[HSE06] SrMgO4 in C2, +0.5% biaxial strain in the (100) plane: calculated smallest direct gap = 5.313 eV, hole mass (harmonic mean over directions) = 1.840 m_e, median energy of the optical transitions = 12.38 eV, energy relative to the unstrained cell = 0.250 meV/atom, mean in-plane stress, positive in tension = 0.993 GPa
[HSE06] ordered Ga0.5Al0.5As in C2/m: calculated smallest direct gap = 1.112 eV
[DD-RSH-CAM] Na4CdAs2 in R-3m, (0001) in-plane biaxial strain of +2.4%: calculated smallest direct gap = 1.535 eV
[LDA] C28H20F4N6 in P21/m, at 1.5 GPa (remark: doubtful: the gap is so narrow that the bands may be crossed or inverted): calculated smallest direct gap = 0.095 eV; vs expt.: C28H20F4N6 (P21/m) at ambient pressure: optical gap 0.81 eV (optical charge-transfer band)
[rev-vdW-DF2] In4Ga2Se5S in P3m1, pressurized to 4 GPa: calculated smallest direct gap = 0.386 eV
[DSH] Li2HgGeS2Se2 in Fmm2, (001) in-plane biaxial strain of +2%: calculated smallest direct gap = 2.509 eV
[evGW0@PBEsol] BaCdAsF in P4/nmm, uniaxially strained by -1.5% along [001]: calculated smallest direct gap = 1.559 eV
[PBEsol] ordered Cd0.4Zn0.6Se in I-4m2, (001) in-plane biaxial strain of +2.4%: calculated smallest direct gap = 0.770 eV
[r2SCANh] CaZnV2O7 in C2: calculated smallest direct gap = 4.184 eV
[DD-RSH-CAM] RbTaP2O8 in C2/m, uniaxially strained by +1.5% along [001], zero transverse strain: calculated smallest direct gap = 7.432 eV
[r2SCAN+rVV10] MgCdHg4Se2Te4 in C2: calculated smallest direct gap = 1.409 eV
[rev-vdW-DF2] delta-GaSe in P63mc: calculated smallest direct gap = 0.682 eV; vs expt.: GaSe (P63mc): band gap 2.3 eV (film, 3 layers, 77 K, scanning tunnelling spectroscopy)
[PBEsol] MgZn6Se5Te2 in R3m: calculated smallest direct gap = 0.204 eV
[B1WC] Sr2As2O2Se3 in C2/m: calculated smallest direct gap = 1.731 eV
[HSE06] BiAs3Se6 in P2_1/m, (001)-plane biaxial strain: +1.5%, cell clamped out of plane: calculated smallest direct gap = 1.246 eV
[LDA] ordered SnSe0.5Te0.5 in Pmn2_1, uniaxially strained by +1.6% along [100]: calculated smallest direct gap = 0.651 eV